First-principles data

As measured, AlN (P63mc) has a longitudinal speed of sound of 10.7 km/s (ceramic, density 3.23 g/cm3) and a transverse speed of sound of 6280 m/s (ceramic). As measured, AlN (wurtzite, P63mc) has a Debye temperature of 1150 K. When AlN in F-43m is calculated with DFT (PBE), the longitudinal speed of sound in a polycrystal is 10.49 km/s, the transverse speed of sound in a polycrystal is 6.102 km/s and the elastic Debye temperature is 914.3 K. We ran DFT (r2SCAN) on hexagonal zirconium ruthenium silicide (ZrRuSi) in P-62m and found that its density of states within about 0.4 eV of the Fermi level is 0.424 states/eV per atom. In the lab, As2Se3 (P21/c) shows a band gap of 1.99 eV (an indirect gap, at 10 K, by electroabsorption, on a single crystal). When monoclinic arsenic triselenide (As2Se3) in C2/m is calculated with PBE+D4, the theoretical band gap is 0.5 eV. We ran HSE06@PBE on a (100)-oriented orthorhombic IrSbTe surface in Pca21 (film 16.0 angstroms in thickness) and found that its electron affinity is 4.5 eV. In the lab, bulk BiPO4 (phase not stated) shows a band gap of 4.2 eV (approximate value). When the (001) surface of orthorhombic bismuth phosphate (BiPO4) in Cmcm (film 10.8 angstroms in thickness) is calculated with HSE06@PBE, the theoretical band gap is 5.4 eV. We ran DFT (PBE) on the (11-20) surface of MgZnSe2 in P3m1 (6.2 Å film) and found that its ionization energy is 6.0 eV. We ran DFT (PBEsol) on the (010) surface of monoclinic niobium vanadium oxide (NbVO5) in Cm (film 7.4 angstroms in thickness) and found that its ionization energy is 6.9 eV. We ran DFT (PBEsol) on the (010) surface of Fe2Co in Fmmm (6.0 Å film) and found that its density of states within about 0.2 eV of the Fermi level is 0.877 states/eV per atom, its spin polarisation near the Fermi level is -50.70 % and its largest spin moment on one atom is 2.655 μB. When the (010) surface of monoclinic sodium silver chloride (Na2Ag3Cl5) in C2/m (film 3.9 angstroms in thickness) is calculated with HSEsol, the theoretical band gap is 4.0 eV. We ran DFT (PBEsol) on a neutral Al-on-As antisite (site 4 of 4) in Ga5AlAs6 in R3 (24-atom cell) and found that its mean outward shift of the defect site's first shell of neighbours is 0.040 Å and its largest shift of a host atom is 0.140 Å. When Sb substituting for Sn in Cs2SnBrI5 in I4mm (1 in 4) is calculated with DFT (PBEsol), the substitution energy is 0.6 eV. When the (001) surface of monoclinic sodium beryllium oxide (Na2Be2O3) in P21/c (film 12.3 angstroms in thickness) is calculated with DFT (r2SCAN), the ionization energy is 4.8 eV. We ran PBE+D3(BJ) on SnMoS2Se2 in Pm and found that its density of states within about 0.2 eV of the Fermi level is 0.364 states/eV per atom. When a neutral N interstitial (N_i) in cubic silicon (Si) in Ia-3 (32-atom host supercell, chemical potentials taken from the elemental phases) is calculated with PET-OMat-S (machine-learned potential), the defect formation energy is -0.1 eV. When the (100) surface of CoNi2Si6 in I4/mmm (7.6 Å film) is calculated with DFT (PBE), the mean distance to the nearest neighbour is 2.322 Å, the distance between the film's outermost nuclei is 5.865 Å and the shortest distance between two atoms is 2.272 Å. When cubic thallium tantalum selenide (Tl3TaSe4) in I-43m is calculated with PET-MAD-S 1.6 (machine-learned potential), the volume is 32 Å³/atom. We ran PBE+D3 on the (010) surface of monoclinic gallium aluminum nitride (GaAlN2) in Cm (film 4.8 angstroms in thickness) and found that its electron affinity is 3.8 eV. When orthorhombic molybdenum vanadium sulfide (MoVS4) in Pmma is calculated with PBE+D3(BJ), the lattice constant a is 11.73 Å, the lattice constant b is 3.142 Å, the lattice constant c is 5.455 Å, the density is 4.544 g/cm³, the mean distance to the nearest neighbour is 2.350 Å and the mean spacing of the layers is 5.867 Å. We ran DFT (PBEsol) on a (110)-oriented NaCl-type magnesium selenide surface (film 9.7 angstroms in thickness) and found that its electron affinity is 4.0 eV. When the (11-20) surface of rhombohedral cesium oxide (Cs2O) in R-3m (film 8.5 angstroms in thickness) is calculated with DFT-LDA, the ionization energy is 2.3 eV. When Ag substituting for Zn (Ag_Zn) in trigonal magnesium zinc oxide (MgZnO2) in P3m1 (+3% biaxial strain in the (0001) plane, 1/9 doping) is calculated with DFT (PBEsol), the substitution energy is 3.7 eV. When a (110)-oriented tetragonal intermetallic TiAgAl2 surface in P4/mmm (film 10.2 angstroms in thickness) is calculated with DFT (PBE), the density of states within about 0.2 eV of the Fermi level is 0.653 states/eV per atom. We ran DFT-LDA on the (100) surface of rock-salt GeTe in Fm-3m (12.0 Å film) and found that its surface energy is 0.3 J/m2. We ran DFT (r2SCAN) on a neutral Al-on-Ag antisite in AgAl6 in C2/m (28-atom cell) and found that its density of states within about 0.4 eV of the Fermi level is 0.334 states/eV per atom.